Vac_Se⁰ in W2S3Se in P3m1 (24-atom host supercell) was studied in B3LYP, where its calculated widest band gap in the vicinity of the Fermi level equals 1.480 eV and its calculated HOMO-LUMO gap equals 1.480 eV.
Ga3Al4P7 in R3m was studied in PBEsol, where its calculated widest band gap in the vicinity of the Fermi level equals 1.437 eV and its calculated HOMO-LUMO gap equals 1.437 eV.
Within PBE, CoGa2O4 in Fd-3m is found to have a calculated widest band gap in the vicinity of the Fermi level of 0.777 eV. Measurements on it find an optical gap of 3.55 eV (single crystal, melt-grown bulk, ellipsometry).
N_O (site 1 of 3) in HfSi3O8 in C2/m (doped with 6.25% nitrogen) was studied in LDA, where its calculated widest band gap in the vicinity of the Fermi level equals 2.393 eV and its calculated HOMO-LUMO gap equals 0.737 eV.
Sc_Y in LaYAl2O6 in R32 (1 out of 4) was studied in PBE, where its calculated widest band gap in the vicinity of the Fermi level equals 3.818 eV and its calculated HOMO-LUMO gap equals 3.818 eV.
B substituting for C in SiC in I-4m2 (under +1% of biaxial strain in the (001) plane, 1 in 16) was studied in PBEsol0 (remark: doubtful: the moment doesn't fit the electron count, so bands are partly filled on this k-mesh), where its calculated widest band gap in the vicinity of the Fermi level equals 1.457 eV, its calculated HOMO-LUMO gap equals 0.000 eV, its total spin magnetic moment of the cell equals 0.752 μ_B and its largest local magnetic moment (spin contribution) equals 0.117 μ_B. Experiment gives undoped SiC (hexagonal, P63mc) a band gap of 2.86 eV (single crystal).
Within vdW-DF-C09, a neutral Te-on-Cd antisite in Cd3Zn3TeS2Se3 in P31m (36-atom cell) is found to have a calculated widest band gap in the vicinity of the Fermi level of 0.746 eV and a calculated HOMO-LUMO gap of 0.032 eV.
Within mBJ, Sn_Si⁰ (next to 1 Si and 3 Sn) in Sn3Si5 in P-43m (32-atom host supercell) is found to have a calculated widest band gap in the vicinity of the Fermi level of 0.894 eV and a calculated HOMO-LUMO gap of 0.894 eV.
Si_C⁰ (next to 3 Hf and 1 Si) in HfSiC2 in R3m (28-atom host supercell) was studied in HSE06 (remark: doubtful: a label or description may not fit the structure that was computed), where its calculated widest band gap in the vicinity of the Fermi level equals 0.309 eV and its calculated HOMO-LUMO gap equals 0.000 eV.
Within HSE06@PBE, In_Y (site 1 of 2) in Y2GaAlO6 in R3 (1 out of 8) is found to have a calculated widest band gap in the vicinity of the Fermi level of 5.406 eV and a calculated HOMO-LUMO gap of 5.406 eV.
Te_Se⁰ in TeSe2 in P43212 (24-atom host supercell) was studied in HSE06@PBE, where its calculated widest band gap in the vicinity of the Fermi level equals 0.869 eV and its calculated HOMO-LUMO gap equals 0.869 eV.
K_Ba in BaAlBO3F2 in P-62c (1 out of 6) was studied in PBEsol, where its calculated widest band gap in the vicinity of the Fermi level equals 6.221 eV and its calculated HOMO-LUMO gap equals 0.000 eV. As measured, undoped BaAlBO3F2 (P-62c) has an optical gap of 7.52 eV (UV absorption edge).